La5Cu4Zn in P4/mmm, (101) surface, 10.6 Å film / r2SCAN+rVV10 / density of states within about 0.2 eV of the Fermi level: 0.867 states/eV per atom
Zn2Hf3Y2 in R3m, #160 / DFT-r2SCAN / lattice constant a: 4.958 Å / lattice constant c: 22.07 Å
RbNbCl6 in R-3 / DFT-HSE06 / volume: 30.5 Å³/atom
Hf4GaC2Se in P-6m2, Si substituting for Ga, 1 in 4 / DFT-r2SCAN / density of states within about 0.4 eV of the Fermi level: 0.243 states/eV per atom
ordered Mg0.75Cd0.25O in Pmn2_1, #31, Ga atom occupying a Mg lattice site (site 1 of 2), 1 in 12 / rSCAN (remark: doubtful: it includes the strain energy of another functional's geometry) / substitution energy: 2.49 eV
SnPS3 in R-3 / r2SCAN+rVV10 / lattice constant a: 6.583 Å / lattice constant c: 19.17 Å / density: 3.405 g/cm³ / mean distance to the nearest neighbour: 2.204 Å / mean spacing of the layers: 6.390 Å; vs measured: SnPS3 (monoclinic, Pc): density 3.574 g/cm³ (single crystal, calculated from X-ray cell)
SnInBr3(11-20) slab in R3c, #161, 8.0 Å film / HISS / ionization energy: 6.32 eV
MnTa4Si in P4/mcc, #124 / DFT-PBEsol / lowest optical phonon at the zone centre (negative if imaginary): 63.70 cm⁻¹
Co2VNbGe2 in Pm, #6 / DFT-HSE06 / lattice constant a: 7.841 Å / lattice constant b: 3.923 Å / lattice constant c: 11.76 Å
NiCr4V5(110) slab in P4/mmm, #123, 4.1 Å film / BLYP / density of states within about 0.2 eV of the Fermi level: 1.449 states/eV per atom
AuPd6Fe2 in Fmmm, #69, neutral Pd vacancy defect (next to 2 Au, 2 Fe and 8 Pd), 27-atom cell, from the pure elements / PET-OMat-S (machine-learned potential) / defect formation energy: 1.38 eV
Pd5Ni7, (100) film, about 12 Å thick ({10-12} on the underlying hexagonal axes) / DFT-PBEsol / density of states within about 0.2 eV of the Fermi level: 1.709 states/eV per atom / spin polarisation near the Fermi level: -78.42 % / largest spin moment on one atom: 0.847 μB
rutile tin(IV) oxide(101) slab in P4_2/mnm, #136, 8.0 Å film / TASK / ionization energy: 7.32 eV; vs measured: SnO2 (rutile, P42/mnm): ionisation energy 8.5 eV
PdGdKO3 in C2/m, #12 / DFT-HSE06 / net moment: 1.17 μB/atom
PtCoW2(100) slab in I4/mmm, #139, 9.4 Å film / MACE-MPA-0 (machine-learned potential) / surface energy: 2.88 J/m2
RhCo3Ni2Al6 in C2/m, (001) surface, 18.3 Å film / DFT-PBEsol / density of states within about 0.2 eV of the Fermi level: 0.571 states/eV per atom / spin polarisation near the Fermi level: 2.94 % / largest spin moment on one atom: 0.200 μB